r2SCAN+rVV10 predicts that CuHg2InSe4 [I-42m] (elements: metals) has a lowest antisite pair formation energy of 0.11 eV. r²SCAN predicts that the (22-43) surface of C40 TaSi2 [P6422] has a work function φ of 4.47 eV. In experiments on TaSi2 (P6422), the work function is 4.75 eV.